{"compound": "Si4C3Ge", "space_group": "I-42m, #121", "system": "+1% [110] uniaxial strain", "method": "PBEsol", "volume [Å³/atom]": 12.6}
{"compound": "NbW3Ti2C3", "space_group": "P3m1", "method": "PET-MAD-S 1.6 (machine-learned potential)", "volume [Å³/atom]": 12.7}
{"compound": "Hg4SSe2Te", "space_group": "Cmmm, #65", "method": "SevenNet-l3i5 (machine-learned potential)", "volume [Å³/atom]": 24.9}
{"compound": "NiAs-type NbS", "space_group": "P63/mmc, #194", "method": "LDA", "volume [Å³/atom]": 14.9, "expt.": "volume = 15.42 Å³/atom (diffraction)"}
{"compound": "ZrWSe2Te2", "space_group": "P3m1, #156", "method": "vdW-DF2", "volume [Å³/atom]": 29.2}
{"compound": "Hg5Se2Te3", "space_group": "R3m, #160", "system": "+0.75% [1-100] uniaxial strain", "method": "LDA", "volume [Å³/atom]": 31.6}
{"compound": "In4TeSe2S", "space_group": "Cm", "system": "-1.5% biaxial strain in the (100) plane", "method": "r2SCAN+D3(BJ)", "volume [Å³/atom]": 29.9}
{"compound": "Ag2Au", "space_group": "I4/mmm", "system": "+2% biaxial strain in the (001) plane", "method": "r2SCAN", "volume [Å³/atom]": 17.5}
{"compound": "Hf2AlN MAX phase", "space_group": "P63/mmc, #194", "method": "LDA", "volume [Å³/atom]": 15.1}
{"compound": "orthorhombic NiGe", "space_group": "Pnma, #62", "method": "HSE06", "volume [Å³/atom]": 13.2, "expt.": "volume = 13.40 Å³/atom (diffraction)"}
{"compound": "AgRhS2", "space_group": "R3m, #160", "method": "PBEsol", "volume [Å³/atom]": 17.6}
{"compound": "TaOs2In", "space_group": "Fm-3m, #225", "method": "PBEsol", "volume [Å³/atom]": 16.0}
{"compound": "Sr3SiO5", "space_group": "P-43m", "method": "PBEsol", "volume [Å³/atom]": 15.6, "expt.": "Sr3SiO5 (P4/ncc): volume = 14.44 Å³/atom (diffraction)"}
{"compound": "LuYO3", "space_group": "P2/m, #10", "method": "SevenNet-l3i5 (machine-learned potential)", "volume [Å³/atom]": 13.3}
{"compound": "NbReSeTe3", "space_group": "P3m1, #156", "method": "rVV10", "volume [Å³/atom]": 25.9}
{"compound": "TiSb2O6F2", "space_group": "P-3", "method": "HSE06+D3", "volume [Å³/atom]": 15.8}